{"formula": "orthorhombic WMoSi4", "sg": "No. 65", "xc": "DFT (LDA)", "lattice parameter a [Å]": 4.497, "cell length b [Å]": 7.775, "c-axis length [Å]": 4.497}
{"formula": "orthorhombic NiCo2Si6", "sg": "No. 71", "xc": "DFT (LDA)", "electronic density of states near the Fermi level (within about 0.2 eV) [states/eV per atom]": 0.216}
{"formula": "monoclinic LiAgCO3", "sg": "No. 4", "xc": "DFT-PBE", "remark": "doubtful: it includes the strain energy of another functional's geometry", "enthalpy of mixing ΔH_mix from the P21/m end members Ag2CO3 and Li2CO3 [meV per atom]": 10.83}
{"formula": "Al3Ga2P3As2", "sg": "Cm", "case": "neutral Al-on-Ga antisite (next to 3 As and 1 P), 30-atom cell", "xc": "DFT-PBEsol", "avg. 1NN radial relaxation around the defect (+ outward, − inward) [Å]": 0.004, "largest atomic shift in the host crystal [Å]": 0.011}
{"formula": "CdInAlO4", "sg": "Imma", "xc": "SevenNet-0 (machine-learned potential)", "E_f [eV atom⁻¹]": -1.9}
{"formula": "zircon-type hafnium(IV) silicate(110) surface", "case": "11.7 Å slab", "xc": "DFT-r2SCAN", "electron affinity χ [eV]": 3.1}
{"formula": "tetragonal Zr3TiN4", "sg": "No. 123", "xc": "DFT-PBEsol", "electronic density of states near the Fermi level (within about 0.4 eV) [states/eV per atom]": 0.371}
{"formula": "HfSn", "case": "(11-20) film, about 8 Å thick, with Be for the outermost Hf", "xc": "DFT-PBEsol", "calculated energy gap [eV]": 0.0}
{"formula": "MoAl5", "sg": "P6322", "experimental value": "volume = 15.43 Å³/atom (diffraction)", "xc": "PET-OMat-S (machine-learned potential)", "V/N [A^3/atom]": 15}
{"formula": "zinc monoxide (ZnO)", "case": "film with its surfaces parallel to the (10-10) planes, roughly 11 Å in thickness, outermost Zn sites occupied by Cu", "xc": "WC", "electronic density of states near the Fermi level (within about 0.2 eV) [states/eV per atom]": 0.404, "maximum local spin moment [μ_B]": 0.001}
{"formula": "trigonal GeSi5C6", "sg": "No. 156", "case": "neutral hydrogen at an interstitial site, pure-element reservoirs, 48-atom supercell", "xc": "revPBE+D3(BJ)", "remark": "doubtful: it includes the strain energy of another functional's geometry", "defect formation enthalpy ΔHf [eV]": 2.4}
{"formula": "SnSi2O6", "sg": "C2", "xc": "DFT (LDA)", "average distance from Si to its 4 nearest neighbors [Å]": 1.625, "average distance from Sn to its 4 nearest neighbors [Å]": 1.927}
{"formula": "monoclinic Hf2ZrTiS8", "sg": "No. 10", "case": "nanosheet, 3-layer", "xc": "r²SCAN+D3(BJ)", "electron band mass [m_e]": 0.60}
{"formula": "cubic Li2CuGe", "sg": "No. 216", "xc": "PET-MAD-S 1.6 (machine-learned potential)", "V/N [A^3/atom]": 13}
{"formula": "cubic Gd3AlC", "sg": "No. 221", "xc": "LAK", "net magnetization [μB per atom]": 4.2}
{"formula": "trigonal SiGe", "sg": "No. 156", "case": "neutral vacancy on the silicon sublattice (site 2 of 4), Ge-rich case, periodic cell with 32 atoms", "xc": "MS2", "remark": "doubtful: it includes the strain energy of another functional's geometry", "defect formation enthalpy ΔHf [eV]": 3.3}